r2SCAN meta-GGA predicts that BeB2N2 (R-3m) has an atomic volume of 6 Å³/atom. r2SCAN+rVV10 gives Cs1 Cu1 Hg2 Si2 Te6 (P-1) an atomic volume of 34 Å³/atom. HSE06 hybrid DFT predicts that Cd1 Ge1 Li2 O4 (I-42m) has an atomic volume of 12 Å³/atom. When Cd1 Ge1 Li2 O4 (Pmn21) is measured, the volume is 11.65 Å³/atom (diffraction). HSE06 hybrid DFT gives thallium gallium oxide (TlGaO3) (C2/m) an atomic volume of 13 Å³/atom. r2SCAN+rVV10 gives cesium barium titanium oxide (Cs2Ba25Ti2O28) (P4mm) an atomic volume of 24 Å³/atom. r2SCAN+rVV10 predicts that cesium niobium antimonide (CsNb6Sb6) (R-3m) has an atomic volume of 26 Å³/atom. GGA-PBEsol predicts that Ge3 O16 Zr5 (P-4) has an atomic volume of 11 Å³/atom. r2SCAN meta-GGA gives Mn3Pd5CuPb (P4/mmm) an atomic volume of 15 Å³/atom. r2SCANh gives As1 Ge15 Ir1 O48 Sn7 (P1) (no spin) an atomic volume of 13 Å³/atom. r2SCAN meta-GGA predicts that Co8ZnAl7 intermetallic (Pm-3m) has an atomic volume of 11 Å³/atom. r2SCAN meta-GGA gives uranium technetium silicide (U2Tc3Si5) (P4/mnc) an atomic volume of 16 Å³/atom. r2SCAN meta-GGA predicts that YPd5Al2 intermetallic (I4/mmm) has an atomic volume of 16 Å³/atom. r2SCAN+U predicts that Li1 Mn4 O12 P3 (Pnma) has an atomic volume of 12 Å³/atom. r2SCAN meta-GGA gives potassium niobium oxide (K2Nb5O8) (P4/mmm) an atomic volume of 14 Å³/atom. r2SCAN+U+rVV10 predicts that Ni1 O7 Re1 Sb1 (P-3) has an atomic volume of 13 Å³/atom. r2SCAN+rVV10 gives BaPb3 intermetallic (Pm-3m) (no spin) an atomic volume of 33 Å³/atom.